{"compound": "Cd2Hg2ZnTe5", "space_group": "R3m", "method": "optB88-vdW", "E_f [eV per atom]": -0.28}
{"compound": "Sb4SeTe5", "space_group": "C2/m, no. 12", "method": "HLE17", "hole eff. mass (directional harmonic avg.) [m_e]": 0.139}
{"compound": "eta-Ti3N2", "space_group": "R-3m", "method": "DFT-r2SCAN", "lowest ω_opt(Γ) (< 0 if imaginary) [1/cm]": 154.3}
{"compound": "CuLuO2", "space_group": "R-3m, no. 166", "system": "+1% biaxial strain in the (10-10) plane", "method": "DFT-PBEsol", "remark": "without LO-TO splitting", "highest-frequency Γ mode without LO–TO splitting [1/cm]": 668}
{"compound": "NiIrCoAl", "space_group": "Pmmm, no. 47", "method": "DFT-r2SCAN", "density of states within about 0.2 eV of the Fermi energy [states/eV per atom]": 0.683, "avg. Fermi velocity v_F [10⁵ m/s]": 3.627, "spin polarisation of the electronic states near the Fermi level [%]": -32.32, "maximum site-projected spin moment [μB]": 1.832}
{"compound": "Ag3As11", "space_group": "Cm, no. 8", "system": "+2% biaxial strain in the (001) plane, other dimensions held", "method": "DFT-HSE06", "remark": "doubtful: a label or description may not fit the structure that was computed", "average in-plane normal stress (+ tensile, − compressive) [GPa]": 1.597}
{"compound": "AgCoHf4", "space_group": "P4/mmm, no. 123", "method": "PBEsol+SOC", "magnetic moment [μB per atom]": 0.08}
{"compound": "Ga3InZn2O8", "space_group": "R-3m, no. 166", "method": "DFT-PBEsol", "lowest ω_opt(Γ) (< 0 if imaginary) [1/cm]": 100.8, "average high-frequency dielectric constant": 4.417, "n_∞ (orientational average)": 2.102}
{"compound": "Y3LuB4", "space_group": "Cm", "method": "DFT-r2SCAN", "unit cell dimension a [Å]": 7.065, "lattice parameter b [Å]": 6.366, "c-axis length [Å]": 6.643, "mass per unit volume [g cm⁻³]": 5.591, "mean nearest-neighbor separation [Å]": 2.150, "conventional unit cell angle β [degrees]": 105.4}
{"compound": "Pb3La6O2", "space_group": "I4/mmm, no. 139", "method": "DFT (LDA)", "average volume per atom [Å³ per atom]": 27.8}
{"compound": "Al2GaN3", "space_group": "Imm2, no. 44", "system": "-1% biaxial strain in the (001) plane", "method": "DFT-PBEsol", "average volume per atom [Å³ per atom]": 10.7}
{"compound": "Mo3V", "space_group": "P4/mmm, no. 123", "method": "MACE-MPA-0 (machine-learned potential)", "lowest ω_opt(Γ) (< 0 if imaginary) [1/cm]": 174.4}
{"compound": "Ag2MgSiS3Se", "space_group": "Cm", "method": "DFT-PBEsol", "electron band mass [m_e]": 0.19}
{"compound": "CrCuO2", "space_group": "Cmcm, no. 63", "method": "DFT-HSE06", "remark": "doubtful", "average volume per atom [Å³ per atom]": 10.9, "experiment": "CrCuO2 (R-3m): volume = 10.91 Å³/atom (diffraction)"}
{"compound": "MnV2S4", "space_group": "P-1", "method": "DFT-PBEsol", "remark": "not the ground state", "mean distance between the vanadium site and the 6 closest atoms [Å]": 2.372}
{"compound": "HgMgSeTe", "space_group": "Cm, no. 8", "method": "DFT-PBEsol", "mass per unit volume [g cm⁻³]": 5.842, "mean nearest-neighbor separation [Å]": 2.675, "unit cell dimension a [Å]": 7.675, "lattice parameter b [Å]": 4.443, "c-axis length [Å]": 14.39, "conventional unit cell angle β [degrees]": 90.01}
{"compound": "Cu2SOH2", "space_group": "Pmn2_1, no. 31", "method": "B3LYP", "computed E_g^dir [eV]": 2.943}
{"compound": "Zn2BeSeTe2", "space_group": "P3m1, no. 156", "method": "TM", "electron band mass [m_e]": 0.15}
{"compound": "ZnMgNa2Cs2O4", "space_group": "C2, no. 5", "method": "DD-RSH-CAM", "computed bandgap [eV]": 5.96}
{"compound": "PtAgCu3", "space_group": "R3m", "method": "DFT-HSE06", "computed bandgap [eV]": 0.00}
{"compound": "CdMg3Au2Pd6", "space_group": "I4mm, no. 107", "method": "DFT-r2SCAN", "E_f [eV per atom]": -0.51}
{"compound": "hcp Au", "method": "DFT-PBEsol", "remark": "without LO-TO splitting", "highest-frequency Γ mode without LO–TO splitting [1/cm]": 148}
{"compound": "CsK4CuO2Se", "space_group": "P4/mmm", "system": "+0.75% uniaxial strain along [001]", "method": "PBEsol+D3", "strain energy per atom [meV/atom]": 0.266, "σ_uniaxial (tensile > 0) [GPa]": 0.421}
{"compound": "Al4P3As", "space_group": "P3m1", "method": "DFT-r2SCAN", "hole eff. mass (directional harmonic avg.) [m_e]": 0.395}